Calculated properties

According to r2SCAN+rVV10, B1 Te1 in #42 (+3.38% shear deformation between [010] and [100]) has an energy relative to the unstrained structure of 1.163 meV atom⁻¹ and a shear stress of 0.509 GPa.
According to DFT-PBEsol, pyrite-type ZnO2 (uniaxial [111] strain of +3%) has a computed energy band gap of 2.02 eV. In the lab, ZnO2 (Pa-3) shows a band gap of 4.6 eV (nanostructure, optical absorption).
At the revTPSS level, IrAgCoCu in P3m1 (remark: doubtful: it includes the strain energy of another functional's geometry) shows an E_form of 0.19 eV per atom.
At the PET-OMAD-S (machine-learned potential) level, Li1 S3 Ta1 in #62 (under biaxial strain of +2% in the (010) plane) shows an energy relative to the unstrained structure of 4.107 meV atom⁻¹ and a mean in-plane stress (negative in compression) of 1.901 GPa.
At the hybrid DFT (HSE06) level, PtB in Cmcm shows a near-Fermi-level density of states (DOS, window half-width ≈ 0.2 eV) of 0.268 states/eV per atom and an average Fermi velocity of 7.346 10⁵ m/s.
According to DFT-PBEsol, B8 BeTe (external pressure of 10 GPa) has a computed energy band gap of 0.00 eV. Experimentally, BeTe (zinc blende, F-43m) at ambient pressure has a band gap of 2.8 eV (300 K, indirect, optical reflection).
At the DFT-PBEsol level, wurtzite MnTe (under biaxial strain of +2% in the (10-10) plane) (remark: not the ground state) shows a c lattice constant of 7.360 Å, a crystallographic density D_x of 4.873 g cm⁻³, a mean nearest-neighbour distance of 2.716 Å, a minimum first-shell coordination distance d_min of Te of 2.716 Å, a longest Te bond length in the first coordination shell of 2.734 Å and an ε_⊥ (normal to the (10-10) plane) of -2.358 %. When unstrained MnTe (hexagonal, P63/mmc) is measured, the density is 6 g/cm³ (298 K). When unstrained MnTe (wurtzite, P63mc) is measured, a = 4.48, c = 7.32 Å (298 K).
According to rSCAN, LiF2H in R-3m (+3% biaxial strain in the (11-20) plane) has an energy relative to the unstrained structure of 6.499 meV atom⁻¹ and a mean in-plane stress (negative in compression) of 4.740 GPa.
At the DFT (r2SCAN) level, C1 Cu1 N1 S1 in #186 (uniaxial [11-20] strain of -3%) shows a computed lowest direct bandgap of 2.712 eV. When C1 Cu1 N1 S1 (rhombohedral beta-C1 Cu1 N1 S1, R3m) is measured, the smallest direct gap is 3.84 eV (film, UV-vis absorption).
At the HSE06+D3 level, F1 Ir1 Te1 in #156 shows a bulk modulus B of 47 GPa.
At the DFT (r2SCAN) level, Al6 Mo1 O12 in #148 shows a volume per atom of 9.0 Å³ per atom.
At the PET-OMat-S (machine-learned potential) level, Ni5 Ti1 in #194 shows a volume per atom of 11.8 Å³ per atom.
At the hybrid DFT (HSE06) level, In4 La3 Y1 in #123 shows a computed energy band gap of 0.00 eV.
According to HSE06+D3, Br1 N3 in #36 (external pressure of 4 GPa) has a computed lowest direct bandgap of 2.985 eV and a hole effective mass m_h* harmonically averaged over directions of 4.229 mₑ.
At the rev-vdW-DF2 level, CsAs4N3O6 in P6/mmm shows a 50th-percentile optical transition energy of 7.028 eV and a hole effective mass m_h* harmonically averaged over directions of 2.717 mₑ.
According to PET-MAD-S 1.6+D3(BJ) (machine-learned potential), C5H5F3GaN in #14 has a volume per atom of 10.3 Å³ per atom.
According to DFT-PBEsol, As2 K2 Li1 Rb3 in #166 (remark: without LO-TO splitting) has a maximum zone-center phonon frequency (no LO-TO splitting) of 465 cm^-1.
According to DFT-PBEsol, As4 Rb4 Ti1 Zr1 in #23 (keeping the Rb4ZrTiSb4 lattice) has a computed lowest direct bandgap of 0.581 eV.
At the hybrid DFT (HSE06) level, Cs2 F2 I4 Ti1 in #12 (keeping the Cs2TiF2Br4 lattice) shows a computed energy band gap of 1.52 eV.
According to DFT-PBEsol, Ge1 Hf2 O8 Zr1 in #12 has an E_form of -3.09 eV per atom.
At the MACE-MPA-0 (machine-learned potential) level, Pt1 S4 Sn1 in #115 (uniaxial [001] strain of +1%) shows a volume per atom of 22.5 Å³ per atom.
At the PET-OMAD-S (machine-learned potential) level, Ga2AlB2P5 in R3m (-1% uniaxial strain along [0001]) shows an energy relative to the unstrained structure of 1.074 meV atom⁻¹ and a uniaxial tensile stress (negative in compression) of -2.111 GPa.
At the r2SCAN0 level, Al1 O3 Si1 in #162 (+1.5% biaxial strain in (0001), no Poisson relaxation) shows a computed lowest direct bandgap of 8.034 eV.
At the DFT (r2SCAN) level, Al2 Ca1 In2 Sr1 Te8 in #89 shows a conduction-band effective mass of 0.23 mₑ.
According to MACE-MPA-0+D3(BJ) (machine-learned potential), beta-Bi2O3 (uniaxial [110] strain of +1%) has an energy relative to the unstrained structure of 0.345 meV atom⁻¹ and a uniaxial tensile stress (negative in compression) of 0.626 GPa.
According to DFT-PBEsol, Sr3PbSn2O9 in P-3m1 (at 8 GPa) has a volume per atom of 13.3 Å³ per atom.
According to r2SCAN+D3(BJ), C6NH6Br3 in P21/m (-2% biaxial strain in the (001) plane) has a lattice constant a of 8.124 Å, a b-axis lattice constant of 6.366 Å, a c lattice constant of 8.631 Å, a crystallographic density D_x of 2.565 g cm⁻³, a mean nearest-neighbour distance of 1.300 Å and a minimum first-shell coordination distance d_min of H of 1.037 Å.
According to HSE06+D3, Ga4Al4Te3SeS4 in P3m1 (-1.5% uniaxial strain along [11-20]) (remark: doubtful) has a hole effective mass m_h* harmonically averaged over directions of 0.283 mₑ.
According to DFT (r2SCAN), Cl6 Cs3 Rh1 in #148 has a volume per atom of 34.0 Å³ per atom.
According to DFT-PBEsol, P4 V1 in #15 (under biaxial strain of +0.5% in the (100) plane) has a near-Fermi-level density of states (DOS, window half-width ≈ 0.2 eV) of 0.453 states/eV per atom, an energy relative to the unstrained structure of 0.579 meV atom⁻¹ and a mean in-plane stress (negative in compression) of 1.232 GPa.
According to DFT (r2SCAN), SrAg6F8 in R-3 (remark: doubtful) has a lattice constant a of 9.484 Å and a c lattice constant of 9.028 Å.
At the DFT-PBEsol level, Bi6O8S in R-3 (at 10 GPa) shows a volume per atom of 15.2 Å³ per atom.